Simulation summary

| crystal | symmetry | system | method | result | lab value |
|---|---|---|---|---|---|
| C₇H₆ClN₃O₄S₂ | #1 | +1.5% (001) biaxial strain | PET-OMAD-S+D3(BJ) (machine-learned potential) | average volume per atom 11.2 A^3/atom | unstrained C7H6ClN3O4S2 (P1): volume = 11.34 Å³/atom (130 K, diffraction) |
| In₄Al₂P₃Sb₂As | #146 | -0.75% (101̄0) biaxial strain | GW (G₀W₀@r2SCAN) | calculated energy band gap 0.55 eV | - |